DFT results

formula & symmetry & system & method & remark & m$_e$* [m0] & lab value \\
\hline
ZrSiO$_4$ (zirconium(IV) silicate) & I4$_1$/amd, tetragonal & +0.75% biaxial strain parallel to (001) & DFT-PBEsol & doubtful & 3.25 & - \\
ZrWO5 & I4mm & - & DFT (r2SCAN) & - & 0.46 & - \\
Pb$_3$HfZrTiO$_9$ & P3m1, trigonal & - & GLLB-SC & doubtful & 0.51 & - \\
Cd2HgZnS4 & P3m1 & +1.6% biaxial strain in the (0001) plane, other dimensions held & DFT (r2SCAN) & - & 0.13 & - \\
Tl$_2$SrPbI$_6$ & C2/m, monoclinic & -1.5% biaxial strain parallel to (001) & DFT (r2SCAN) & - & 0.36 & - \\
AlBN$_2$ & Cm, monoclinic & biaxially strained by +1% in the (001) plane, cell otherwise fixed & r²SCAN+rVV10 & - & 0.76 & - \\
WMoSe$_2$Te$_2$ & P$\bar{6}$m2, hexagonal & biaxially strained by +1% in the (0001) plane, cell otherwise fixed & DFT (LDA) & - & 0.47 & - \\
antifluorite dipotassium selenide & - & -1.5% biaxial strain parallel to (001) & DFT (r2SCAN) & - & 0.34 & - \\
HfGe$_3$O$_8$ & Cmmm, orthorhombic & - & DFT-PBE & - & 0.27 & - \\
Y$_2$SiGeO$_7$ & Cm, monoclinic & - & DFT (r2SCAN) & - & 0.49 & - \\
WMo$_3$S$_8$ & P$\bar{6}$m2, hexagonal & - & DFT (r2SCAN) & - & 0.58 & - \\
KLiTa2O6 & R3 & +2.4% biaxial strain in the (0001) plane & GLLB-SC & - & 0.84 & - \\
TiWO$_5$ & Pmn2$_1$, orthorhombic & biaxially strained by +1.5% in the (100) plane, cell otherwise fixed & DFT-PBE & - & 0.82 & - \\
2H-carborundum & - & uniaxial strain ∥ [11$\bar{2}$0]: -1.5% & WC & - & 0.35 & unstrained SiC (phase not stated): electron mass = 0.6 m_e (mean value) \\
GeSi$_2$ & P$\bar{3}$m1, trigonal & -1% biaxial strain parallel to (0001) & DFT-PBEsol & - & 0.27 & - \\
CdMg$_4$S$_5$ & R3m, rhombohedral & - & revPBE & - & 0.26 & - \\
CuYOS & R3m, rhombohedral & - & optB88-vdW & - & 0.32 & - \\
monoclinic zirconium oxide & - & - & DFT (LDA) & - & 1.33 & - \\
Mg$_3$Zn$_2$S$_5$ & Immm, orthorhombic & uniaxial strain ∥ [010]: -2% & DFT-PBE & - & 0.29 & - \\
MgSbF$_5$ & P2$_1$/c, monoclinic & +1.6% biaxial strain parallel to (010) & DFT-PBE & - & 0.91 & - \\
cubic perovskite barium zirconium oxide & - & - & vdW-DF-cx & - & 0.48 & - \\
cubic strontium titanium oxide & Pm$\bar{3}$m, cubic & - & GLLB-SC & - & 0.74 & electron mass = 1.8 mₑ (roughly, a density-of-states mass, at light doping, below 9 K, from the electronic specific heat, on Nb-doped single crystals) \\
KBiHf$_2$O$_6$ & Pmm2, orthorhombic & - & DFT (r2SCAN) & doubtful & 1.22 & - \\
AlCl3 & C2/m & - & DFT (LDA) & - & 1.02 & - \\